First-principles data

Calculations on α-BiI (+3.6% shear strain between [010] and [100]) with PBE+D3(BJ) yield a ΔE vs. the undeformed cell of 2.737 meV atom⁻¹ and a σ_shear of 0.615 GPa. Calculations on ZnNaHF2 (No. 47) (at 5 GPa) with PBE yield a calculated E_gap of 2.81 eV. With r²SCAN, we obtain for a sheet of BaSiCS (remark: doubtful) an EA of 5.03 eV. With PBEsol, we obtain for Zn2Al2O5 (P63/mmc) (-2% biaxial strain in the (10-10) plane) a calculated E_gap of 2.13 eV. Calculations on cubic PbCsCl3 (No. 221) (-1.6% biaxial strain in the (001) plane) with HSE06@PBE yield a calculated minimum direct energy gap of 2.547 eV. With PBE, we obtain for Sc2LaBO6 (No. 155) a mass per unit volume of 4.546 g/cm³, a mean nearest-neighbour distance of 1.804 Å, a lattice constant a of 5.284 Å, a c of 15.21 Å and an avg. NN distance at the Sc site (3 neighbors) of 2.015 Å. Calculations on spinel ZnCr2S4 (Fd-3m) with r²SCAN yield a hole eff. mass (directional harmonic avg.) of 1.973 m₀ and a highest spin moment of any atom of 2.770 μB. With rev-vdW-DF2, we obtain for TiZrO4 (No. 65) (-0.75% uniaxial strain along [001]) a calculated E_gap of 2.01 eV. In experiments on unstrained TiZrO4 (alloy, Pbcn), the band gap is 3.65 eV (diffuse reflectance at room temperature). Calculations on YSc2Ga3N6 (P3m1) (at 9 GPa) with HSE06 yield a calculated minimum direct energy gap of 2.361 eV. Calculations on SnEuNa (No. 186) with PBE+U yield a lattice constant a of 10.74 Å and a c of 7.684 Å. Calculations on aktashite (Hg3Cu6As4S12) (+0.5% uniaxial strain along [0001]) with revPBE+D3(BJ) yield a volume per atom of 19.7 Å^3/atom. In the lab, unstrained Hg3Cu6As4S12 (R3) shows a volume of 20.31 Å³/atom (diffraction). Calculations on SnSi3O8 (No. 71) with r²SCAN yield a hole eff. mass (directional harmonic avg.) of 1.352 m₀, a G_Hill of 162.0 GPa and an isotropic Young's modulus in the Voigt–Reuss–Hill (VRH) scheme of 405.6 GPa.